DFT results

crystal; space group; case; functional; remark; result; measured
Mn2 Ni1 Pt1 Sb2; P-62m, No. 189; -; GGA-PBEsol; -; "lattice constant a 6.675 Å; lattice constant c 7.815 Å; density 10.03 g/cm³; mean distance to the nearest neighbour 2.600 Å"; -
RuCo; P3m1; -; GGA-PBEsol; -; volume 11.9 Å³ per atom; -
C1 Ge3 Si4; P-43m, No. 215; +1.5% equibiaxial strain in (001); r²SCAN; -; "density of states at the Fermi level 0.032 states/eV per atom; energy relative to the unstrained cell 4.910 meV/atom; mean in-plane stress, positive in tension 2.832 GPa"; -
B20 RhGe; P213; -; GGA-PBEsol; -; volume 14.2 Å³ per atom; RhGe (Pnma): volume 15.01 Å³/atom (diffraction)
F4 K2 O1 Te1; Cmcm, No. 63; -; r²SCAN; -; formation energy -2.48 eV per atom; -
C6 Si5 Sn1; P3m1, No. 156; uniaxial [0001] strain of -2%; GFN1-xTB (tight binding); -; "energy relative to the unstrained cell 5.836 meV/atom; uniaxial stress, positive in tension -8.149 GPa"; -
Sc2LuAlO6; P-6m2; at 16 GPa; HSE; -; theoretical smallest direct gap 5.392 eV; -
Al1 O4 V1; P-42_1m, No. 113; 4 GPa; GGA-PBE; -; theoretical band gap 0.91 eV; -
Cd1 S1; P6_3mc, No. 186; -; GGA-PBE; -; volume 26.2 Å³ per atom; Cd1 S1 (F-43m): volume 24.81 Å³/atom (diffraction)
Al5 Rh2; P6_3/mmc, No. 194; +1% equibiaxial strain in (10-10); PET-MAD-S 1.6 (machine-learned potential); -; volume 15.3 Å³ per atom; -
yavapaiite-type BaGeP2O8; C2/m, No. 12; uniaxial [100] strain of -3%; GGA-PBE; doubtful; hole mass (harmonic mean over directions) 2.232 m_e; -
S7 Se1 Sn2 Ti2; P3m1, No. 156; uniaxial [1-100] strain of +1.2%; DFT-LDA; -; "energy relative to the unstrained cell 1.151 meV/atom; uniaxial stress, positive in tension 1.556 GPa"; -
S2 Se2 Si1 Sn1; -; sheet; GGA-PBEsol; doubtful; ionization potential 5.64 eV; -
MnCrTi2; Fm-3m; -; DFT-LDA; -; volume 12.6 Å³ per atom; -
Ruddlesden-Popper Eu3Ti2O7; -; -; PBE+U; -; volume 13.2 Å³ per atom; -
Mn2FeCo3Ni6; Pmm2; -; GGA-PBEsol; -; net magnetic moment 1.40 μB per atom; -
cristobalite-type GeO2; P4_12_12, No. 92; uniaxial [110] strain of +1%; GGA-PBEsol; -; volume 14.9 Å³ per atom; unstrained GeO2 (P42/mnm): volume 9.22 Å³/atom (diffraction)
4H-Ge; -; -; GFN1-xTB (tight binding); -; volume 24.4 Å³ per atom; Ge (Fd-3m): volume 22.63 Å³/atom (298 K, diffraction)
PbSnTe2; R-3m; -; GGA-PBEsol; -; "lattice constant a 4.490 Å; lattice constant c 22.04 Å; density 7.524 g/cm³; mean distance to the nearest neighbour 3.160 Å"; -
Nb1 W6; Fmmm, No. 69; uniaxial [001] strain of +0.5%; GGA-PBE; -; "longest distance from W to its first shell of neighbours 3.255 Å; mean transverse strain -0.146 %"; -
fluorite-type LuH2; Fm-3m, No. 225; +1.5% equibiaxial strain in (110); GGA-PBEsol; without LO-TO splitting; highest zone-center phonon frequency 1183 cm⁻¹; unstrained LuH2 (Fm-3m): highest zone-centre phonon 1200 cm⁻¹ (powder, Raman spectroscopy)
Ga4PSb3; Amm2; -; PBE+D3; doubtful: it includes the strain energy of another functional's geometry; formation energy -0.19 eV per atom; -
C4 Mo1 Ta2 W1; Amm2, No. 38; -3% equibiaxial strain in (010); r²SCAN+SOC; -; density of states within about 0.2 eV of the Fermi level 0.588 states/eV per atom; -
SiO2; Fd-3m; +0.5% biaxial strain in the (111) plane; GGA-PBEsol; -; volume 17.2 Å³ per atom; unstrained SiO2 (Fd-3m): volume 15.04 Å³/atom (diffraction)